DFT results

HSE06+D3(BJ) gives C2H4O2 (Pna21) an electron effective mass of 5.15 m_0.

When Li3TaO4 (alloy, Fm-3m) is measured, the band gap is 4.65 eV. hybrid DFT (HSE06) gives tetragonal lithium orthotantalate (P-42<sub>1</sub>m, #113) a calculated band gap E<sub>g</sub> of 5.5 eV.

WC gives tetragonal Au<sub>2</sub>Pt<sub>7</sub>Cu<sub>5</sub>W<sub>2</sub> (I-42m, #121) (remark: doubtful: it includes the strain energy of another functional's geometry) an E<sub>f</sub> of -0.1 eV/atom.

DFT (PBEsol) gives tetragonal Mg<sub>4</sub>CdS<sub>2</sub>Se<sub>3</sub> (I-4m2, #119) a calculated band gap E<sub>g</sub> of 2.0 eV.

DFT (PBEsol) gives CuNiPt2 (P-1) a volume per atom of 13 Å3/atom.

DFT (PBEsol) gives SrEuAg2Cu2Ge4 (C222) a density of states within about 0.2 eV of the Fermi energy of 0.698 states/eV per atom, a spin polarization P close to the Fermi level of 58.14 % and a largest on-site spin moment of 6.721 Bohr magnetons.

DFT (r2SCAN) gives FeB-type titanium monoboride (uniaxial strain ∥ [100]: +4.5%) a longest center-to-vertex distance in the B coordination polyhedron of 1.808 Å and an average Poisson strain of -0.746 %.

PET-OMAD-S (machine-learned potential) gives trigonal In<sub>2</sub>V<sub>3</sub>HfC<sub>2</sub> (P3m1, #156) a Hill-averaged shear modulus G<sub>H</sub> of 85.14 GPa, an aggregate Young's modulus Y (VRH) of 212.0 GPa, an elastic stiffness constant C<sub>11</sub> of 243.9 GPa, an elastic stiffness constant C<sub>12</sub> of 71.08 GPa, an elastic stiffness constant C<sub>13</sub> of 93.23 GPa and an elastic stiffness constant C<sub>33</sub> of 244.9 GPa.

HISS gives orthorhombic Ni<sub>2</sub>Co<sub>3</sub>Fe (Amm2, #38) a magnetic moment per atom of 1.7 μ_B/atom.

PET-OMat-S (machine-learned potential) gives TiIrO3 (R3c) a volume per atom of 11 Å3/atom.

hybrid DFT (HSE06) gives V2MoTiN4 (P-6m2) an elastic stiffness constant C<sub>33</sub> of 820.0 GPa, an elastic stiffness constant C<sub>44</sub> of 243.2 GPa, a ν (Hill average) of 0.242, a longitudinal sound speed in the polycrystalline material of 9.644 km/s, a speed of sound (shear waves, polycrystal) of 5.627 km/s and a Debye temperature (elastic) of 891.6 K.

PET-OMat-S (machine-learned potential) predicts that ReFe (Pmma) has a volume per atom of 13 Å3/atom.

DFT (PBEsol) gives orthorhombic Ru<sub>3</sub>Co<sub>2</sub>Sc<sub>6</sub> (Immm, #71) (remark: without LO-TO splitting) a highest phonon wavenumber at q = 0 (without LO–TO splitting) of 290 1/cm.

PET-OMat-S (machine-learned potential) predicts that MgK2SiSe4 (I-42m) has a frequency of the lowest Γ-point optical mode (negative values denote imaginary frequencies) of 46.32 1/cm.

DFT (r2SCAN) gives tetragonal AlNi<sub>2</sub>Hf<sub>2</sub>As (I-42d, #122) (+2% [001] uniaxial strain, lateral dimensions fixed) (remark: doubtful) a reciprocal of the direction-averaged inverse hole effective mass of 0.851 m_0.

Experiment gives unstrained SiO2 (P3221) a volume of 12.56 Å³/atom (diffraction). DFT (r2SCAN) predicts that monoclinic silicon dioxide (P2<sub>1</sub>/c, #14) (-1.5% (100) biaxial strain) has a volume per atom of 15 Å3/atom.